CH3PbNO [Pnma, No. 62]
functional: HSE06+D3(BJ)
computed minimum vertical band gap: 4.721 eV

AlHf2NbO8 [I-4m2, No. 119]
functional: HSE06 hybrid DFT
computed minimum vertical band gap: 4.157 eV
median energy of optical excitations: 10.28 eV

Ba2ScNbO6 [Amm2, No. 38], (010) biaxial strain, ε_∥ = -4.5%, ε_⊥ = 0
functional: WC
computed minimum vertical band gap: 0.722 eV

C26H16 [P-1]
functional: r2SCANh
computed minimum vertical band gap: 0.519 eV
experimental value: optical gap 1.4 eV (lowest singlet exciton)